First-principles data

| formula | space group | system | method | remark | result | experiment |
|---|---|---|---|---|---|---|
| trigonal AgF₆RbZr | P312 | - | PBEsol | - | effective mass of electrons 0.73 mₑ | - |
| monoclinic AlTa | P2₁/m | - | RPA@r2SCAN | - | formation energy -0.25 eV atom⁻¹ | AlTa (phase not stated): formation enthalpy = -19.2 kcal/mol (298 K) |
| HfGaAl | Pmma | - | PBEsol | - | incompressibility 118 GPa | - |
| cubic ordered BaZr₀.₅Ti₀.₅O₃ | Fm3̄m | -0.75% strain applied along the [111] axis | r2SCAN | - | volume per atom 13.7 Å³/atom | - |
| cubic AgCo₇ | Fm3̄m | fixed Co₇Cu cell | LDA (VWN) | - | N(E) within ~0.2 eV of EF 1.210 states/eV per atom; degree of spin polarisation around EF -72.98 %; largest local magnetic moment (spin contribution) 1.620 μ_B | - |
| orthorhombic ordered Hg₀.₅Mg₀.₅S₀.₇₅Se₀.₂₅ | Pmm2 | - | HISS+SOC | - | calculated direct gap Eg,dir 2.181 eV; reciprocal of the direction-averaged inverse hole effective mass 0.463 mₑ | - |
| orthorhombic Rh₂Ta | Cmmm | (001) plane strained biaxially by -1.6% | r2SCAN | - | longest Ta–neighbour distance in the first coordination sphere 2.962 Å; lattice strain Δd/d0 of the (001) planes 1.592 % | - |
| tetragonal GeN₂OTi | I4mm | - | HSE06 | - | calculated direct gap Eg,dir 2.330 eV | - |
| tetragonal As₂Ba₂OPb₂ | I4/mmm | fixed Ba₂Ca₂As₂O cell | PBEsol | - | N(E) within ~0.2 eV of EF 0.135 states/eV per atom | - |
| Cu2InGaSe4 | I-4 | - | HSE06 | - | calculated E_gap 1.10 eV | - |
| tetragonal AgB₂CuS₄ | I4̄ | (100) plane strained biaxially by +2.4% | PBEsol+U | - | calculated E_gap 2.03 eV | - |
| tetragonal CaFe₂Si₂ | I4/mmm | -1% strain applied along the [100] axis | r2SCAN | - | lattice parameter c 10.53 Å; volumetric mass density 4.440 g/cm³; avg. NN distance rNN 2.487 Å; minimum first-shell distance around Fe 2.361 Å; longest Fe–neighbour distance in the first coordination sphere 2.377 Å; average transverse strain 0.350 % | unstrained CaFe2Si2 (I4/mmm): c = 10.185 Å (powder X-ray diffraction) |
| hexagonal CHfRuW | P6̄m2 | fixed TiWRuC cell | HSE06 | - | N(E) within ~0.2 eV of EF 0.339 states/eV per atom | - |
| CsKRb2Te2 | P-3m1 | - | PBEsol | - | Debye temperature from elastic constants 118.0 K | - |
| hexagonal GaRh₆Sn₄Zn | P6/mmm | - | BLYP+SOC | - | N(E) within ~0.4 eV of EF 0.633 states/eV per atom | - |
| orthorhombic Al₂CuIrRu₂ | F222 | - | SCAN+rVV10 | - | volume per atom 13.8 Å³/atom | - |
| orthorhombic C₂HfTa | Pmmn | - | PBEsol | without LO-TO splitting | highest phonon wavenumber at q = 0 (without LO–TO splitting) 660 cm⁻¹ | - |
| LaNiAl | C2/m | - | PBEsol | - | incompressibility 73 GPa | - |
| trigonal AlAs₃Ga₂ | P3m1 | (0001) plane strained biaxially by +3.6% | DD-PBE0 | - | calculated E_gap 0.59 eV | - |
| tetragonal CrTi₄ | I4/m | (001) plane strained biaxially by +1.5% | PBEsol | - | lattice strain Δd/d0 of the (001) planes -1.054 % | - |
| RuCo3Al4 | P4/mmm | - | mBEEF | - | formation energy -0.73 eV atom⁻¹ | - |
| tetragonal F₂FeO₂Sr₂ | I4/mmm | -3.6% strain applied along the [110] axis | PBEsol | doubtful | volume per atom 13.8 Å³/atom | - |
| CV2 | P-3m1 | +1.2% uniaxial strain along [11-20] | PET-MAD-S 1.6 (machine-learned potential) | - | lowest zone-center optical phonon frequency (negative if imaginary) 219.2 cm⁻¹ | - |
| MgZnO2 | R3m | at 10 GPa | WC | - | volume per atom 11.2 Å³/atom | - |